{"formula": "K2H6CoP2O8", "sg": "C2/m", "xc": "r2SCAN", "maximum local spin moment [Bohr magnetons]": 2.668}
{"formula": "Cs2Ni3S4", "sg": "Fmmm", "case": "(110) surface, 10.1 Å film", "xc": "GAM", "maximum local spin moment [Bohr magnetons]": 0.596}
{"formula": "(010)-oriented monoclinic La2MnNiO6 surface", "case": "slab thickness = 10.8 Å", "xc": "HSEsol", "maximum local spin moment [Bohr magnetons]": 2.802}
{"formula": "V2TiO5", "sg": "Cmcm", "case": "(001) surface, 14.6 Å film", "xc": "HSE06", "remark": "doubtful: the result may have an error that comes from the set-up or the analysis", "maximum local spin moment [Bohr magnetons]": 1.634}
{"formula": "Sn2ZrF8", "sg": "C2/m", "case": "Bi at the Sn position (BiSn), 1 in every 6 substituted", "xc": "rVV10", "remark": "doubtful: differences from other cells or methods may come from unequal k-meshes, smearings or other settings", "maximum local spin moment [Bohr magnetons]": 0.226}
{"formula": "SrMnSn", "sg": "P4/nmm", "xc": "r2SCAN", "maximum local spin moment [Bohr magnetons]": 4.343}
{"formula": "ReCr2O6", "sg": "P4_2/mnm", "lab value": "ordered moment 1.63 μB (for Cr, 2 K, neutron powder diffraction)", "xc": "vdW-DF-C09", "maximum local spin moment [Bohr magnetons]": 2.663}
{"formula": "MgMnAu14", "sg": "P4/mmm", "xc": "HSE06", "maximum local spin moment [Bohr magnetons]": 4.608}
{"formula": "inverse spinel nickel gallium oxide", "sg": "Imma", "xc": "N12", "remark": "not the ground state", "maximum local spin moment [Bohr magnetons]": 1.502}
{"formula": "LiCrBr4", "sg": "P2/m", "xc": "HISS", "maximum local spin moment [Bohr magnetons]": 3.059}
{"formula": "SrV2P4O14", "sg": "P-1", "case": "Cl at the O position (Cl_O) (site 5 of 7), 1 in every 28 substituted", "xc": "r2SCAN", "maximum local spin moment [Bohr magnetons]": 2.029}
{"formula": "CoC4N2H8O4", "sg": "C2/m", "xc": "r²SCAN+D3(BJ)", "maximum local spin moment [Bohr magnetons]": 2.657}
{"formula": "Ce2Cu2O2TeS", "sg": "Imma", "xc": "HSE06", "maximum local spin moment [Bohr magnetons]": 0.964}
{"formula": "(110)-oriented VMnAl2 surface", "sg": "F-43m", "case": "slab thickness = 16.6 Å", "xc": "r2SCAN", "remark": "doubtful", "maximum local spin moment [Bohr magnetons]": 3.377}
{"formula": "Na3HoCl6", "sg": "P21/c", "case": "(001) surface, 5.0 Å film", "xc": "mTASK", "maximum local spin moment [Bohr magnetons]": 3.916}
{"formula": "(100)-oriented iridium(IV) fluoride surface", "sg": "Fdd2", "case": "slab thickness = 14.0 Å", "xc": "HSE06", "maximum local spin moment [Bohr magnetons]": 1.547}
{"formula": "neptunyl difluoride", "sg": "R-3m", "xc": "rev-vdW-DF2", "maximum local spin moment [Bohr magnetons]": 1.089}
{"formula": "Cs2KTiF6", "sg": "Fm-3m", "xc": "HSE06", "maximum local spin moment [Bohr magnetons]": 0.786}
{"formula": "LaFeO3", "sg": "Pnma", "case": "S substituting for O (5-fold site), 1 in 24", "xc": "HSE06", "maximum local spin moment [Bohr magnetons]": 4.110}
{"formula": "KRbCoF6", "sg": "F-43m", "xc": "TASK", "maximum local spin moment [Bohr magnetons]": 3.534}
{"formula": "(110)-oriented NbFe2In surface", "sg": "Fm-3m", "case": "slab thickness = 4.3 Å", "xc": "HSE06", "maximum local spin moment [Bohr magnetons]": 3.256}
{"formula": "(11-20)-oriented divanadium trioxide surface", "sg": "R-3", "case": "slab thickness = 7.2 Å", "xc": "r2SCAN", "remark": "doubtful", "maximum local spin moment [Bohr magnetons]": 1.769}
{"formula": "Mn2HfWO8", "sg": "Cmmm", "case": "(010) surface, 3.5 Å film", "xc": "HSE06", "remark": "not the ground state", "maximum local spin moment [Bohr magnetons]": 3.490}
{"formula": "NbWV2S8", "sg": "P3m1", "xc": "HISS", "maximum local spin moment [Bohr magnetons]": 1.165}